First-principles data

At the DFT (r2SCAN) level, TaFeIr2 (I-4m2, no. 119) (remark: not the ground state) shows a lowest optical phonon at the zone centre (negative if imaginary) of 117.1 cm⁻¹.
At the DFT (LDA) level, MgAl2SnO6 (R3, no. 146) (+1% biaxial strain parallel to (0001)) shows a calculated band gap of 3.22 eV.
According to sX-LDA, BaSeI (Immm, no. 71) has a calculated band gap of 2.66 eV.
According to r2SCAN+D3(BJ), K2ThCu2S4 (C2/m) (at 3 GPa) has a volume of 21.3 Å³ per atom.
According to SevenNet-l3i5 (machine-learned potential), InAu2Sb (Pmmm, no. 47) has a shear modulus (Hill average) of 10.16 GPa, a Young's modulus (Hill average) of 29.15 GPa, an elastic constant C11 of 87.87 GPa, an elastic constant C12 of 77.91 GPa, an elastic constant C13 of 57.54 GPa and an elastic constant C33 of 101.9 GPa.
According to WC, LaZr2Ir2 (I4/mmm, no. 139) has a volume of 22.3 Å³ per atom.
At the DFT (PBEsol) level, Ti3Mo3AgAl (R3, no. 146) shows an elastic constant C33 of 247.0 GPa, an elastic constant C44 of 78.46 GPa, a Poisson's ratio (Hill average) of 0.345, a longitudinal speed of sound in a polycrystal of 5.832 km/s, a transverse speed of sound in a polycrystal of 2.837 km/s and an elastic Debye temperature of 380.2 K.
According to DFT (r2SCAN), Zn3Sn2SiP6 (C2) has a density of 4.216 g/cm³, a mean distance to the nearest neighbour of 2.344 Å, a lattice constant a of 12.40 Å, a lattice constant b of 5.532 Å, a lattice constant c of 7.845 Å and a β of the conventional cell of 108.6 °.
At the DFT (r2SCAN) level, Fe2Co4NiPtB4 (Amm2, no. 38) shows a calculated band gap of 0.00 eV.
At the DFT (PBEsol) level, ZnMoN2 (P6_3/mmc, no. 194) (-1.5% biaxial strain parallel to (10-10)) shows a calculated band gap of 0.33 eV.
At the DFT (r2SCAN) level, K2TlInCl8 (I-4, no. 82) (under an applied pressure of 3 GPa) shows a volume of 26.6 Å³ per atom.
According to OFR2, SrZn2SnSi (I4mm, no. 107) has a density of states within about 0.2 eV of the Fermi level of 0.214 states/eV per atom.
According to DFT (PBEsol), YInSi2O7 (C2, no. 5) has a formation energy of -2.81 eV per atom.
At the rSCAN level, K3ScCl6 (R-3, no. 148) shows a calculated band gap of 4.78 eV.
At the DFT (r2SCAN) level, wurtzite-derived beryllium silicon nitride (under an applied pressure of 10 GPa) shows a static dielectric constant of 8.1.
At the PET-OMat-S (machine-learned potential) level, La2BiSb (P4/mmm, no. 123) shows a volume of 36.0 Å³ per atom.
According to DFT (r2SCAN), Ga5N2As3 (Imm2) has a lowest optical phonon at the zone centre (negative if imaginary) of 72.87 cm⁻¹.
According to PET-OMat-S (machine-learned potential), Ag4Zn2Al (Cmmm, no. 65) (remark: without LO-TO splitting) has a highest zone-center phonon frequency of 266 cm⁻¹.
According to B1WC, hexagonal cadmium selenide ((10-10) in-plane biaxial strain of +2%, no out-of-plane cell relaxation) has a calculated band gap of 1.31 eV. In the lab, unstrained CdSe (hexagonal, P63mc) shows a band gap of 1.7 eV.
According to MACE-MPA-0 (machine-learned potential), ordered AlP0.6As0.4 (C2, no. 5) has a formation energy of -0.58 eV per atom.
According to DFT (PBEsol), Ta2Ti4C3N3 (P3m1, no. 156) has an elastic constant C33 of 602.7 GPa, an elastic constant C44 of 112.7 GPa, a Poisson's ratio (Hill average) of 0.265, a longitudinal speed of sound in a polycrystal of 7.659 km/s, a transverse speed of sound in a polycrystal of 4.332 km/s and an elastic Debye temperature of 665.3 K.
According to MACE-MPA-0 (machine-learned potential), MgInGa4O8 (F-43m, no. 216) (remark: without LO-TO splitting) has a highest zone-center phonon frequency of 605 cm⁻¹.
At the HISS level, LaAsS2 (Cm, no. 8) shows a calculated band gap of 1.51 eV.
According to hybrid DFT (HSE06), Ba2Ir2CoRhB4 (C222, no. 21) has a calculated band gap of 0.00 eV.
At the hybrid DFT (HSE06) level, LiNbO3-type ZnSnO3 (R3c) shows a calculated band gap of 3.15 eV. Measurements on ZnSnO3 (R3c) find a band gap of 3.4 eV.
According to r2SCAN+SOC, CaZn2GaSi (I4mm, no. 107) (constrained to the SrZn2GaSi lattice) has a density of states within about 0.2 eV of the Fermi level of 0.216 states/eV per atom.
According to DFT (PBEsol), LaCuGa3 (Fmm2) has a volume of 18.6 Å³ per atom. In the lab, LaCuGa3 (I4mm) shows a volume of 19.17 Å³/atom (293 K, diffraction).
At the hybrid DFT (HSE06) level, AgSnGaF6 (P312, no. 149) (-3% biaxial strain parallel to (11-20)) shows a calculated band gap of 4.17 eV.
At the DFT (r2SCAN) level, RbIF6 (R-3, no. 148) (constrained to the CsIF6 lattice) shows a mean distance to the nearest neighbour of 2.127 Å and a mean distance from the Rb site to its 12 nearest neighbours of 3.171 Å.
At the HSE06+BSE level, Cs4H2ClBr (P2/m, no. 10) (under an applied pressure of 6 GPa) shows a binding energy of the lowest direct exciton of 0.534 eV and a refractive index at 589 nm with excitons of 1.960.
At the TM level, CaYSeS (R3m, no. 160) shows a density of states within about 0.2 eV of the Fermi level of 0.349 states/eV per atom and a mean Fermi velocity of 6.240 10⁵ m/s.
At the hybrid DFT (HSE06) level, yttrium(III) selenide (C2/c, no. 15) shows a calculated band gap of 2.16 eV.